Simulation summary

crystal & symmetry & case & theory & remark & highest optical phonon frequency at Γ [1/cm] & lab value \\
\hline
Al5In2P7 & R3m & - & PET-MAD-S 1.6 (machine-learned potential) & without LO-TO splitting & 475 & - \\
Co2NbZr2 & Immm & under biaxial strain of +3.6% in the (001) plane & r²SCAN & without LO-TO splitting & 214 & - \\
GaInI6 & C2 & - & r²SCAN+D3(BJ) & without LO-TO splitting & 176 & - \\
Zr2CuZn & P4/mmm & - & r²SCAN & without LO-TO splitting & 187 & - \\
InZnCuTi & Pmmm & - & HSE & doubtful: it relaxed to a cell whose proportions differ from the given one's by over 8%; without LO-TO splitting & 266 & - \\
WMo5 & C2/m & - & r²SCAN & without LO-TO splitting & 268 & - \\
SnMgPb2Se4 & P2/m & - & SG4 & without LO-TO splitting & 187 & - \\
post-perovskite MgGeO3 & Cmcm & - & GGA-PBEsol & without LO-TO splitting & 725 & MgGeO3 (R-3): highest zone-centre phonon 722 cm⁻¹ (powder, Raman and infrared spectroscopy) \\
CV2 & P-3m1 & +5.4% shear deformation between [0001] and [1-100] & r²SCAN & without LO-TO splitting & 696 & - \\
wurtzite CdTe & P63mc & +1% uniaxial strain along [0001], other dimensions held & sX-LDA & without LO-TO splitting & 145 & unstrained CdTe (F-43m): highest zone-centre phonon 141 cm⁻¹ (Raman scattering) \\
NiRh2MgC & P4/mmm & under biaxial strain of -0.8% in the (110) plane & MACE-MPA-0 (machine-learned potential) & without LO-TO splitting & 452 & - \\
BaGeAs2O8 & C2/m & under biaxial strain of -0.5% in the (001) plane & HSE & without LO-TO splitting & 965 & - \\